Calculated properties

orthorhombic Ga₄NPAs₂ (#42) by DFT-PBEsol → crystal density 5.269 g/cm^3, average nearest-neighbor distance 2.157 Å
rutile germania, at 10 gigapascals by r²SCAN+D3(BJ)-ATM → atomic volume 9 Å³/atom; vs experiment: GeO2 (P42/mnm) at ambient pressure: volume = 9.26 Å³/atom (diffraction)
hexagonal rubidium graphite (#191) by DFT-PBE → formation energy from the elements -0.1 eV atom⁻¹; vs experiment: RbC8 (Fddd): formation enthalpy = -11.6 kcal/mol, or -0.0559 eV/atom (298 K)
GaHf2NbO8 (I-4) by HSE06@PBE → calculated Eg^dir 5.295 eV